Calculated properties

We ran SCAN0 on Al2SbBi [P-4m2, no. 115] and found that its calculated band gap is 1.83 eV. We ran HSE06 on MgIn2SnAs4 (magnesium indium tin arsenide) [I-42m, no. 121] (P = 0.5 GPa) and found that its calculated band gap is 0.89 eV. We ran GW (G0W0 from r²SCAN) on CaC2 [P42/mnm] and found that its calculated band gap is 4.21 eV. We ran HSE06 on MoSiGe [P3212] (at 9 GPa) and found that its calculated band gap is 0.48 eV. We ran WC+SOC on WGe2 [I4/mmm] and found that its calculated band gap is 0.00 eV. When cubic barium fluoride [Fm-3m, no. 225] (under biaxial strain of -0.8% in the (110) plane) is calculated with r2SCAN, the calculated band gap is 7.44 eV. As measured, unstrained BaF2 (Fm-3m) has a band gap of 10.59 eV. We ran r2SCAN on BaGa2B2O7 [R32, no. 155] and found that its calculated band gap is 4.55 eV. We ran HSE06 on BaZn4GeSi2 [P4/mmm, no. 123] and found that its calculated band gap is 0.00 eV. When In2GaP2Sb [P1] is calculated with HSE06, the calculated band gap is 0.65 eV. When ScAgO2 (scandium silver oxide) [P6_3/mmc, no. 194] (under biaxial strain of +0.5% in the (0001) plane) is calculated with rVV10, the calculated band gap is 2.29 eV. As measured, unstrained ScAgO2 (R-3m) has an optical gap of 3.8 eV (powder, diffuse reflectance). We ran r2SCAN on BaSr2Zn [I4/mmm] and found that its calculated band gap is 0.00 eV. When the Ru-Al compound Ru5Al [P-62m, no. 189] (same cell size and shape as Cu5Al) is calculated with r2SCAN, the calculated band gap is 0.00 eV. When GaAl3PN2As [Pm] is calculated with HSE06, the calculated band gap is 0.50 eV. When Si3CGe2 [I-4m2, no. 119] (uniaxial strain ∥ [110]: -1.2%) is calculated with PBEsol, the calculated band gap is 0.00 eV. When Hf2ZrTiS4Se4 [C2/m, no. 12] is calculated with HSE06+D3(BJ), the calculated band gap is 0.69 eV. When BeZn3Se2STe [Cm, no. 8] is calculated with r2SCAN, the calculated band gap is 1.93 eV.